Calculated properties

PtAuSn6Bi2 (C2)
functional: r2SCAN+rVV10
cell volume per atom: 25.5 Å^3/atom

SnSi4C3Ge2 (R3m)
functional: TPSS
remark: doubtful: it includes the strain energy of another functional's geometry
formation energy per atom: 0.04 eV per atom

B2AsSb (P3m1), -1.6% biaxial strain in the (0001) plane
functional: PET-OMAD-S (machine-learned potential)
wavenumber of the lowest-lying optical phonon at the Brillouin zone centre (negative if imaginary): 94.29 1/cm

HfGe4SiN8 (R3m), +1.6% biaxial strain in the (10-10) plane
functional: SevenNet-0 (machine-learned potential)
cell volume per atom: 10.7 Å^3/atom

SiO2 (I41/amd)
functional: r2SCAN meta-GGA
cell volume per atom: 8.5 Å^3/atom
expt.: SiO2 (P3221): volume = 12.57 Å³/atom (diffraction)

Ga2Al2N3P (Cm)
functional: MACE-MPA-0 (machine-learned potential)
remark: without LO-TO splitting
highest optical phonon frequency at Γ: 616 1/cm

CdSe, sheet
functional: DFT (PBE)
mean nearest-neighbour distance: 2.571 Å
thickness between the outermost atoms: 0.297 Å
unit-cell parameter a: 4.424 Å
average Cd-site bond length (3 nearest neighbors): 2.571 Å

SrMnO3 (strontium manganese trioxide) (Pm-3m), at 4.5 GPa
functional: MACE-MPA-0 (machine-learned potential)
cell volume per atom: 11.3 Å^3/atom
expt.: SrMnO3 (P63/mmc) at ambient pressure: volume = 11.64 Å³/atom (diffraction)

MgGeN2 (magnesium germanium nitride) (P3m1), +1% biaxial strain in the (0001) plane, other dimensions held
functional: HSE06 hybrid DFT
theoretical band gap: 1.31 eV
expt.: MgGeN2 (Pna21): band gap = 4.28 eV (film, optical transmittance)

MgCdO2 (P3m1)
functional: DFT (PBEsol)
bulk modulus K: 107 GPa

Ru (Im-3m)
functional: DFT (PBE)
DOS near EF (about ±0.2 eV): 1.912 states/eV per atom
average Fermi velocity: 3.795 10⁵ m/s

GeBi2Sb2S7 (P3m1)
functional: DFT-LDA
cell volume per atom: 22.7 Å^3/atom